DFT results

HSE06 hybrid DFT gives intermetallic MgPt2In in I4/mmm a D(E) averaged from about 0.2 eV below to about 0.2 eV above EF of 0.197 states/eV per atom, an average Fermi velocity of 12.38 10⁵ m/s, a modulus of rigidity (Hill average) of 65.04 GPa, a polycrystalline Young's modulus (Hill) of 170.9 GPa, an elastic stiffness coefficient c11 of 215.5 GPa and an elastic stiffness coefficient c12 of 107.3 GPa. HISS predicts that Ga4Al3P3Sb4 in R3m has an electron effective mass m* of 0.12 m₀. optB88-vdW gives Hf3S3Se2Te in R3 (remark: without LO-TO splitting) a highest Γ-point phonon frequency of 291 cm-1. PET-OMat-S (machine-learned potential) predicts that BeZn4S4Se in Imm2 has a B0 of 70 GPa. PBE0 gives InGaB3P5 in Cm a computed band gap of 1.5 eV. revPBE0 predicts that RbCN in Pmmn has a computed direct band gap of 8.045 eV. HSE06 hybrid DFT predicts that intermetallic Nb4Mo3Ir in Pmmm has a D(E) averaged from about 0.2 eV below to about 0.2 eV above EF of 0.484 states/eV per atom, a modulus of rigidity (Hill average) of 94.12 GPa, a polycrystalline Young's modulus (Hill) of 250.6 GPa, a Hill-averaged Poisson ratio of 0.332, a longitudinal acoustic velocity (polycrystalline average) of 5.870 km/s and a transverse wave speed cT in a polycrystalline solid of 2.947 km/s. DFT (PBEsol) predicts that Al4P2AsSb in P-4m2 (remark: doubtful) has a low-frequency dielectric constant of 12. DFT (PBEsol) gives ZnWN2 (zinc tungsten nitride) in P63/mmc (-2.25% biaxial strain in (10-10), no Poisson relaxation) an E(ε) − E(0) of 24.24 meV per atom and an average in-plane stress (σxx + σyy)/2 (tensile > 0) of -17.20 GPa. WC gives cubic perovskite SrFeO3 in Pm-3m a total magnetic moment per atom of 0.7 Bohr magnetons per atom. Experiment gives SrFeO3 (Pm-3m) a saturation moment per atom of 0.7 μB (in a saturating field, 4 K, pulsed-field magnetization along [111]). PET-OMat-S (machine-learned potential) gives ordered GaP0.25As0.5Sb0.25 in I-42m a modulus of rigidity (Hill average) of 38.43 GPa, a polycrystalline Young's modulus (Hill) of 94.47 GPa, an elastic stiffness coefficient c11 of 94.96 GPa, an elastic stiffness coefficient c12 of 39.04 GPa, an elastic stiffness coefficient c13 of 40.68 GPa and an elastic stiffness coefficient c33 of 92.69 GPa. vdW-DF-cx predicts that Ti3MoSi2 (titanium molybdenum silicide) in P-3m1 has a formation energy of -0.6 eV/atom. HISS gives YScCTe in P-6m2 an elastic stiffness coefficient c33 of 211.0 GPa, an elastic stiffness coefficient c44 of 73.75 GPa, a Hill-averaged Poisson ratio of 0.237, a longitudinal acoustic velocity (polycrystalline average) of 5.830 km/s, a transverse wave speed cT in a polycrystalline solid of 3.423 km/s and a Debye temperature from elastic constants of 415.2 K. revTPSS gives AlLaPtAu in R3m a formation energy of -0.8 eV/atom. DFT (PBEsol) predicts that ordered WGe0.2Si0.8 in P4/mmm has an average volume per atom of 14 Å^3/atom. N12 gives ordered Si1.75Ge1.25P4 in P1 a formation energy of 0.0 eV/atom.